Calculated properties

Compound  Space group  System  Theory  Remark  Magnetic moment [μB per atom]  experiment
Eu₄NiGa₁₂  Im3̄m, no. 229  -  PBE+U  -  0.00  -
ReSSe  Imm2, no. 44  -  DFT-PBE  -  0.09  -
iron carbide  Pnma, no. 62  (100) biaxial strain, ε = +0.75%  DFT (LDA)  -  1.35  unstrained Fe3C (cementite, Pnma): saturation moment per atom = 1.2 μB (291 K, average per Fe atom at 18 C)
Fe3NiSb3As5  Pm  -  DFT-PBE  -  0.08  -
Mn₂AlBi₃  P6̄m2, no. 187  under an applied pressure of 9 GPa  DFT-r2SCAN  -  1.13  -
RuNi2Si  Fm-3m  on the lattice of RuNi2Ge  DFT-PBE  -  0.00  -
Fe₃Co₂Pt  P2/m, no. 10  (001) biaxial strain, ε = +1.5%  DFT-PBE  -  1.99  -
FeNiB  Ima2, no. 46  -2.4% [010] uniaxial strain  DFT (LDA)  -  0.74  -
SrGe₂V₂O₈  P3̄c1, no. 165  -  PBE+U  -  0.31  -
EuCo₉Ge₂  I4₁/amd, no. 141  -  PBE+U  -  0.32  -
PrNi₂Sb₂  I4/mmm, no. 139  under an applied pressure of 1.5 GPa  DFT-r2SCAN  not the ground state  0.50  -
LiGaV₂O₇  C2, no. 5  -  DFT-r2SCAN  -  0.00  -
Fe₄Co₃Ni  P4/mmm, no. 123  +3.38% shear, axes [100] and [001]  DFT-PBE  -  2.10  -
Fe5Co2  C2/m  -  DFT-PBE  -  2.27  -
iron sesquioxide  R3̄c, no. 167  -  DFT (LDA)  -  0.40  saturation moment per atom = 0.002 μB (α (hematite), in a saturating field, along perpendicular to [111], weak ferromagnetic moment of canted antiferromagnet)
MgNiCo₄O₈  F4̄3m, no. 216  -  BLYP  -  0.14  -
L10 NiFe  P4/mmm, no. 123  -  DFT (LDA)  -  1.48  Fe0.5Ni0.5 (alloy, Fm-3m): saturation moment per atom = 1.69 μB (experimental value quoted from Swartzendruber et al.)
CoCdO₃  Pnma, no. 62  -  DFT-PBE  -  0.27  -
LiCuV₂O₄  Imma, no. 74  -  PBE+U  -  0.07  -
LaScNiO₄  I4mm, no. 107  under an applied pressure of 6 GPa  DFT-PBE  -  0.07  -
Li₄RuCoO₆  C2, no. 5  -  DFT-r2SCAN  -  0.00  -
Cu₂ZnHfO₄  P3̄m1, no. 164  -  vdW-DF  -  0.00  -
Co₃PdFe₃  R3, no. 146  -  DFT-PBEsol  -  1.89  -
NbV₃O₈  Cm, no. 8  in the ferromagnetic phase  DFT-PBEsol  -  0.33  -
DyY  P6̄m2, no. 187  +2.4% [0001] uniaxial strain  DFT (LDA)  -  2.33  -
Sr₂RuNbO₆  I4/m, no. 87  (001) biaxial strain, ε = +0.8%  DFT-PBEsol  -  0.10  -
TiV₂NbO₈  Cmmm, no. 65  (100) biaxial strain, ε = +1.2%  DFT-HSE06  -  0.25  -
Fe₁₄CoNi  Cmmm, no. 65  +2% equibiaxial strain in (001), other strain components zero  DFT-PBEsol  -  2.28  -
rock-salt chromium mononitride  Fm3̄m, no. 225  -  DFT (LDA)  not the ground state  1.10  -
FeCoB₂  Pmn2₁, no. 31  (010) biaxial strain, ε = -1.5%  DFT-r2SCAN  -  0.34  -
Cr4S3OBr4  -  sheet, +0.5% biaxial strain in its plane  PBE+U  -  1.00  -
antiperovskite Co₃GaN  -  -  DFT (LDA)  -  0.39  -